Computed values

SOGGA predicts that a substitutional iodine impurity at the tellurium site (I(Te)) in NaGaTe2 in I-42d, No. 122 (1 of 16 replaced) (remark: doubtful: it relaxed to a cell whose proportions differ from the given one's by over 8%) has a net spin moment of the cell of 0.749 μB and a largest spin moment on one atom of 0.096 μB.

MS-PBEl predicts that a (10-10) slab of Mg3Y3PtPd2 in P-62m, No. 189 (6.3 Å thick film) has a work function of 3.04 eV.

vdW-DF-C09 gives a substitutional molybdenum impurity at the niobium site (Mo(Nb)) (site 3 of 3) in Ta7Nb5 in Cmmm, No. 65 (1 of 10 replaced) a density of states within about 0.4 eV of the Fermi level of 1.327 states/eV per atom.

HSE06 gives a (100) slab of Ag5F4Br in I4/m, No. 87 (3.9 Å thick film) an electron affinity of 3.79 eV.

r2SCAN predicts that a neutral vacant zirconium site (Va(Zr)) in a sheet of ZrCl (36 atoms per supercell) has a density of states within about 0.4 eV of the Fermi level of 0.409 states/eV per atom.

r2SCAN gives spinel CdAl2O4 in Fd-3m, No. 227 a longitudinal speed of sound in a polycrystal of 7.478 km/s, a transverse speed of sound in a polycrystal of 3.707 km/s and an elastic Debye temperature of 565.8 K.

r2SCAN predicts that a substitutional tin impurity at the indium site (Sn(In)) (site 3 of 3) in In2GaN3 in P-4m2, No. 115 (1 of 16 replaced) has a lattice constant a of 3.408 Å, a lattice constant c of 14.60 Å, a mean distance from the doped site to its 4 nearest neighbours of 2.084 Å and a change in volume per atom of 0.306 %.

HSE06 gives a substitutional nickel impurity at the thallium site (Ni(Tl)) (site 1 of 2) in RbScTl2Cl6 in R3, No. 146 (1 of 6 replaced) a computed gap between filled and empty levels of 2.803 eV, a net spin moment of the cell of 1 μB and a largest spin moment on one atom of 0.962 μB.

r2SCAN gives Ti2TaVN2 in P4mm, No. 99 (remark: doubtful: the cell and its end members may not have kept one structure) an energy of mixing from TiVN and TiTaN in the P4/nmm structure of 34.31 meV/atom.

LDA gives Ge substituting for Sb in Ga5As3Sb2 in Cm (1 in 6) (remark: doubtful: it includes the strain energy of another functional's geometry) a substitution energy of 0.40 eV.

PBEsol predicts that Ba5Ga5Sn in P-6m2, No. 187 has a density of states within about 0.4 eV of the Fermi level of 0.434 states/eV per atom.

PBEsol gives a neutral vacant aluminum site (Va(Al)) (5-fold site) in CaAgAl6 in P4/mmm, No. 123 (32 atoms per supercell) a density of states within about 0.4 eV of the Fermi level of 0.291 states/eV per atom.

r2SCAN+D3(BJ) predicts that SbVS4 in C2/m, No. 12 has a volume of 20.9 Å³/atom.

optB86b-vdW gives a (10-10) slab of Sc2Ir3Zn in P-3m1, No. 164 (11.5 Å thick film) a density of states within about 0.2 eV of the Fermi level of 0.515 states/eV per atom.

HSE06 gives a substitutional lithium impurity at the palladium site (Li(Pd)) in Ba8Pd3Cu in R-3m, No. 166 (1 of 6 replaced) a substitution energy of 2.18 eV.

HSE06 gives a (110) slab of Cs3Au2Br in P4/mmm, No. 123 (11.9 Å thick film) a computed smallest direct gap of 2.403 eV.

HSE06 predicts that a neutral iridium antisite on the lanthanum site (Ir(La)) (site 3 of 3) in La7Ir3 in P63mc, No. 186 (La-rich environment, 40 atoms per supercell) (remark: doubtful: it includes the strain energy of another functional's geometry) has a formation energy of 2.79 eV.

HISS predicts that La12PdAuIn4 in P-62m, No. 189 has an elastic constant C33 of 46.77 GPa, an elastic constant C44 of 22.30 GPa, a highest zone-centre vibration of the computed cell of 124.4 cm⁻¹, a Poisson's ratio (Hill average) of 0.308, a longitudinal speed of sound in a polycrystal of 2.940 km/s and a transverse speed of sound in a polycrystal of 1.548 km/s.

r2SCAN+rVV10 gives a neutral cobalt antisite on the zinc site (Co(Zn)) in Y2CoZn in Fm-3m, No. 225 (32-atom cell, chemical potentials of the pure elements) (remark: doubtful: the cells may be in different spin or electronic states, so their differences needn't come from the stated change) a formation energy of -2.18 eV.

HSE06 gives the (11-20) surface of LaHfAu2Ga2 in P-6m2 (6.7 Å film) a work function of 4.00 eV.

PBEsol gives SnPtGe in F-43m, No. 216 a volume of 20.3 Å³/atom.

r2SCAN+rVV10 gives the (110) surface of Ta8Co in I4/mmm (20.3 Å film) a density of states within about 0.2 eV of the Fermi level of 0.909 states/eV per atom.

PBEsol predicts that a neutral Mg-on-In antisite (site 1 of 2) in Mg7In4Sn in P-3m1 (48-atom cell) has a density of states within about 0.4 eV of the Fermi level of 0.347 states/eV per atom.

DD-PBE0 gives W substituting for Sr in rock-salt SrO in Fm-3m (1 in 16) (remark: doubtful: the moment doesn't fit the electron count, so bands are partly filled on this k-mesh) a computed widest gap near the Fermi level of 2.595 eV, a computed gap between filled and empty levels of 0.000 eV, a net spin moment of the cell of 2.492 μB and a largest spin moment on one atom of 2.092 μB. As measured, undoped SrO (Fm-3m) has a band gap of 5.7 eV.